Simulation summary

Calculations on intermetallic Rh2CoRu5Ni4 (space group Cm) with HSE06 yield a theoretical energy gap of 0.00 eV. With HSE06, we obtain for NiAs-type AlAs a theoretical energy gap of 0.00 eV. As measured, AlAs (zinc blende, F-43m) has a band gap of 2.1 eV (photoresponse of surface barrier contact). With HSE12, we obtain for intermetallic CoNi2Zn(100) (space group I4/mmm) (7.1 Å film) a theoretical energy gap of 0.00 eV. With evGW0@r²SCAN, we obtain for In5AlP4Sb2 (space group Cm) a theoretical energy gap of 0.52 eV.